DFT results

Experimentally, Mg4Ta2O9 (P-3c1) has a = 5.163, c = 14.035 Å (single crystal, single-crystal X-ray diffraction). With HSE06 hybrid DFT, we obtain for corundum-type Mg4Ta2O9 (space group P-3c1) an a-axis length of 5.153 Å, a lattice parameter c of 14.03 Å, a mass density of 6.208 g/cm³, an average nearest-neighbor distance ⟨dNN⟩ of 1.964 Å and an avg. distance from Ta to its 6 NNs of 2.005 Å.
Calculations on trigonal SrNa₂S₂ (space group P3̄m1, trigonal) with DFT (PBEsol) yield an a-axis length of 4.407 Å, a lattice parameter c of 7.186 Å, a mass density of 2.716 g/cm³, an average nearest-neighbor distance ⟨dNN⟩ of 2.798 Å and an avg. distance from S to its 7 NNs of 2.884 Å.